Computed values

layered hexagonal (held flat) AlN with C on 2.08% of the anion sites and O on 2.08% of the anion sites, stress-free, Al48CN46O cell
functional: r2SCAN+rVV10
remark: not checked against measurements
cell length a: 3.288 Å
lattice constant c: 4.155 Å

zinc blende ZnO doped with Al on 8.33% of cation sites, charge-compensated by cation vacancies on 4.17% of cation sites, stress-free, one quasi-random Zn42Al4O48 cell
functional: r2SCAN+rVV10
cell length a: 4.517 Å

Sn5Cu6 [C2/c], η′-phase structure, axes b < c < a, β = 98°
functional: RPBE
cell length a: 11.268 Å
lattice parameter b: 7.470 Å
lattice parameter c: 10.050 Å
lattice parameter β: 98.56 °
lab value: a = 11.022, b = 7.282, c = 9.827 Å (on the paper's own axes)

zinc blende GaN co-doped with 8.33% Sr and 8.33% Ge on the cation sites, stress-free, one quasi-random Ga40Sr4Ge4N48 cell
functional: DFT (PBEsol)
remark: not checked against measurements
cell length a: 4.574 Å

HfO2 [Pca2_1], polar orthorhombic structure, axes b < c < a
functional: DFT (PBEsol)
cell length a: 5.225 Å
lattice parameter b: 5.017 Å
lattice parameter c: 5.039 Å

rock-salt AlN co-doped with 2.08 at.% Li and 4.17 at.% Ti (cation basis), stress-free, one quasi-random Al45Ti2LiN48 cell
functional: r2SCAN meta-GGA
remark: not checked against measurements
cell length a: 4.053 Å

anatase-type TiO2 with Ti-site co-doping by 1 Be and 1 W per 16 formula units, lowest arrangement found, stress-free, space group P1, the ideal anatase cell's axes a ≤ b
functional: r2SCAN+rVV10
remark: not checked against measurements
a-axis length: 3.772 Å
lattice parameter b: 3.801 Å
lattice parameter c: 9.466 Å
V_cell/Z: 33.92 Å3
maximum absolute deviation of the lattice angles α, β, γ from 90°: 0.7 °

Ruddlesden-Popper Ba5Zr4O13, stress-free, space group C2/c, the ideal Ruddlesden-Popper cell's axes a ≤ b
functional: DFT (PBEsol)
remark: its symmetry isn't settled
a-axis length: 4.182 Å
lattice parameter b: 4.182 Å
lattice parameter c: 38.335 Å
V_cell/Z: 335.19 Å3

Ca/Ti co-substituted wurtzite GaN with cation-site fractions of 8.33% Ca and 8.33% Ti, (0001) film at 0% biaxial strain, one quasi-random Ga40Ca4Ti4N48 cell
functional: DFT-LDA
remark: not checked against measurements
cell length a: 3.212 Å
lattice constant c: 5.162 Å

Mg-substituted ZnS in the rocksalt structure (Mg cation-site fraction 33.3%), stress-free, one quasi-random Zn32Mg16S48 cell
functional: DFT (PBEsol)
remark: not checked against measurements
cell length a: 5.079 Å

anatase TiO2 with 1 Zn for Ti and 2 interstitial H in 16 formula units, lowest arrangement found, stress-free, space group P1, the ideal anatase cell's axes a ≤ b
functional: DFT-LDA
remark: not checked against measurements
a-axis length: 3.732 Å
lattice parameter b: 3.737 Å
lattice parameter c: 9.557 Å
V_cell/Z: 33.31 Å3
maximum absolute deviation of the lattice angles α, β, γ from 90°: 0.2 °

zinc blende ZnO with Li on 25% of the cation sites and B on 25% of the cation sites, stress-free, one quasi-random Zn24Li12B12O48 cell
functional: r2SCAN meta-GGA
remark: not checked against measurements
cell length a: 4.315 Å

layered hexagonal (held flat) AlN with Mg on 12.5% of the cation sites and W on 4.17% of the cation sites, stress-free, one quasi-random Al40Mg6W2N48 cell
functional: DFT (PBEsol)
remark: not checked against measurements
cell length a: 3.343 Å
lattice constant c: 4.196 Å

zinc blende AlN co-doped with 16.7% Sr and 16.7% Ti on the cation sites, stress-free, one quasi-random Al32Sr8Ti8N48 cell
functional: DFT (PBEsol)
remark: not checked against measurements
cell length a: 4.588 Å

zinc blende AlN co-doped with 8.33% Ga and 8.33% Gd on the cation sites, stress-free, one quasi-random Al40Ga4Gd4N48 cell
functional: r2SCAN+rVV10
remark: not checked against measurements
cell length a: 4.453 Å

8-formula-unit KTaO3 perovskite supercell with 2 Na substituted for K, one quasi-random cell, stress-free, space group P4/mmm, pseudocubic axes a ≤ b ≤ c
functional: DFT-LDA
remark: not checked against measurements
a-axis length: 3.948 Å
lattice parameter b: 3.948 Å
lattice parameter c: 3.948 Å
V_cell/Z: 61.55 Å3
average cation–anion–cation bond angle between linked octahedra: 179.5 °

wz-Al0.67Sc0.33N alloyed with As at an anion fraction of 8.33%, stress-free, one quasi-random Al32Sc16N44As4 cell
functional: r2SCAN meta-GGA
remark: not checked against measurements
cell length a: 3.326 Å
lattice constant c: 5.136 Å

CoFe [Pm-3m]
functional: RPBE
cell length a: 2.874 Å
lab value: a = 2.856 Å (wairauite)

zinc blende ZnO with Li on 8.33% of the cation sites and Sc on 8.33% of the cation sites, stress-free, one quasi-random Zn40Li4Sc4O48 cell
functional: r2SCAN meta-GGA
remark: not checked against measurements
cell length a: 4.563 Å

polar orthorhombic (Pca21) HfO2 with Tb on 18.8% of the cation sites and compensating vacancies on 4.69% of the O sites, stress-free, one quasi-random Hf26Tb6O61 cell
functional: r2SCAN+rVV10
remark: not checked against measurements; the polar phase is strongly distorted
cell length a: 5.223 Å
lattice constant b: 5.122 Å
lattice constant c: 5.109 Å

GaN in the flat-layer P6_3/mmc-type hexagonal structure (planarity imposed), with Zn on 16.7% and Sn on 16.7% of cation sites, stress-free, one quasi-random Ga32Zn8Sn8N48 cell
functional: DFT-LDA
remark: not checked against measurements
cell length a: 3.343 Å
lattice constant c: 4.763 Å

perovskite SrZrO3 with 1 La and 1 Na both substituting for Sr per 8 formula units, lowest arrangement found, stress-free, space group Pm, pseudocubic axes a ≤ b ≤ c
functional: r2SCAN+rVV10
remark: not checked against measurements
a-axis length: 4.089 Å
lattice parameter b: 4.089 Å
lattice parameter c: 4.093 Å
V_cell/Z: 68.43 Å3
average cation–anion–cation bond angle between linked octahedra: 154.3 °
maximum absolute deviation of the lattice angles α, β, γ from 90°: 0.6 °

Na/Al co-substituted wurtzite ZnO with cation-site fractions of 25% Na and 25% Al, stress-free, one quasi-random Zn24Na12Al12O48 cell
functional: DFT-LDA
remark: not checked against measurements
cell length a: 3.235 Å
lattice constant c: 5.115 Å

Dy-substituted GaN in the rocksalt structure (Dy cation-site fraction 4.17%), stress-free, one quasi-random Ga46Dy2N48 cell
functional: r2SCAN+rVV10
remark: not checked against measurements
cell length a: 4.248 Å

layered hexagonal (held flat) AlN with Mg on 25% of the cation sites and Zr on 25% of the cation sites, with the dopants filling adjacent basal planes in turn, stress-free, Al24Mg12Zr12N48 cell
functional: DFT (PBEsol)
remark: not checked against measurements
cell length a: 3.550 Å
lattice constant c: 4.261 Å

zinc blende AlN with Mg on 25% of the cation sites and W on 8.33% of the cation sites, stress-free, one quasi-random Al32Mg12W4N48 cell
functional: r2SCAN+rVV10
remark: not checked against measurements
cell length a: 4.480 Å

8-formula-unit SrZrO3 perovskite supercell with 1 Ge substituted for Zr, stress-free, space group P-1, pseudocubic axes a ≤ b ≤ c
functional: r2SCAN+rVV10
remark: not checked against measurements
a-axis length: 4.062 Å
lattice parameter b: 4.064 Å
lattice parameter c: 4.067 Å
V_cell/Z: 67.14 Å3
average cation–anion–cation bond angle between linked octahedra: 159.1 °
maximum absolute deviation of the lattice angles α, β, γ from 90°: 0.1 °

layered hexagonal (held flat) GaN with Li on 4.17% of the cation sites and Hf on 8.33% of the cation sites, stress-free, one quasi-random Ga42Hf4Li2N48 cell
functional: r2SCAN meta-GGA
remark: not checked against measurements
cell length a: 3.345 Å
lattice constant c: 4.711 Å

Pca2₁ Hf0.5Zr0.5O2 with 12.5% Eu on cation sites, compensated by vacancies on 3.12% of O sites, stress-free, one quasi-random Hf14Zr14Eu4O62 cell
functional: DFT-LDA
remark: not checked against measurements
cell length a: 5.210 Å
lattice constant b: 5.047 Å
lattice constant c: 5.091 Å

a (111) superlattice of rock-salt MgO and ZnO, 1 and 1 cation planes in turn, stress-free, space group R-3m, pseudocubic axes a ≤ b ≤ c
functional: r2SCAN+rVV10
remark: not checked against measurements
a-axis length: 4.223 Å
lattice parameter b: 4.223 Å
lattice parameter c: 4.223 Å
V_cell/Z: 18.83 Å3
maximum absolute deviation of the lattice angles α, β, γ from 90°: 0.2 °